DFT results

1. tetragonal Ge1 Si2 (I-4m2, No. 119), (001) plane strained biaxially by -1%: DFT (PBEsol) computed energy gap 0.34 eV
2. monoclinic Pb4 S3 Te1 (Cm, No. 8): revPBE volume 37.5 Å^3/atom
3. BaTiO3 (Amm2): DFT (PBEsol) volume 12.8 Å^3/atom [experiment: volume 12.85 Å³/atom (diffraction)]
4. trigonal Mo1 S3 Se1 Sn1 (P3m1, No. 156), keeping the MoReS3Se lattice: PBE+D3(BJ) mean NN distance 2.496 angstrom, average of the 6 shortest interatomic distances from the Sn site 2.608 angstrom
5. trigonal Al1 As3 B2 (P-3m1, No. 164), at 4.5 GPa: PBE+D3(BJ) volume 15.0 Å^3/atom
6. wurtzite aluminum nitride: DFT (PBE) (remark: without LO-TO splitting) ω_max(Γ) 711 cm^-1 [experiment: AlN (F-43m): highest zone-centre phonon 646 cm⁻¹ (film, infrared spectroscopic ellipsometry)]
7. rhombohedral Co1 Cu1 Se1 Te1 (R3m, No. 160): PET-OMat-S (machine-learned potential) lowest optical phonon frequency at Γ (imaginary shown as negative) 73.47 cm^-1
8. BeCd4Se2Te3 (Cm), -2% uniaxial strain along [001]: PET-OMAD-S+D3(BJ) (machine-learned potential) volume 27.8 Å^3/atom
9. monoclinic Hf1 N6 Ti3 Zr2 (C2/m, No. 12), (001) plane strained biaxially by -0.5%: PET-OMat-S (machine-learned potential) volume 10.9 Å^3/atom
10. rock-salt HfC (Fm-3m): DFT (PBEsol) D_calc 12.94 g/cm3, mean NN distance 2.303 angstrom, cell parameter a 4.607 angstrom, average of the 6 shortest interatomic distances from the Hf site 2.303 angstrom [experiment: density 12.67 g/cm³ (rock salt, theoretical density), a = 4.641 Å]
11. trigonal Hf1 O9 Sr3 Ti2 (P-3m1, No. 164), (0001) plane strained biaxially by +1.5%: MACE-MPA-0 (machine-learned potential) energy difference ΔE with respect to the unstrained lattice 5.816 meV atom⁻¹, mean in-plane stress (negative in compression) 4.745 GPa
12. trigonal Mg1 O2 Zn1 (P3m1, No. 156), P3m1 ordering, 50% unlike pairs: DFT (PBE) cell parameter a 3.298 angstrom, lattice parameter c 15.61 angstrom, D_calc 4.122 g/cm3, mean NN distance 1.995 angstrom
13. Fe3PtPdNi (Pmm2): PET-OMat-S (machine-learned potential) formation energy per atom -0.11 eV atom⁻¹
14. tetragonal Al1 O6 Pb2 Ta1 (P4/mmm, No. 123), +1% biaxial strain in (001), no Poisson relaxation: HSE06@PBE computed direct gap E_g,dir 3.005 eV
15. rhombohedral In2 N5 Sc2 Y1 (R3m, No. 160), (0001) plane strained biaxially by +3%: PET-MAD-S 1.6 (machine-learned potential) energy difference ΔE with respect to the unstrained lattice 27.30 meV atom⁻¹, mean in-plane stress (negative in compression) 11.20 GPa
16. monoclinic S3 Se5 Sn4 (Cm, No. 8), [100] axis strained uniaxially by +1%: r²SCAN+D3(BJ) (remark: doubtful) direction-averaged hole mass m_h (harmonic mean) 0.725 m_0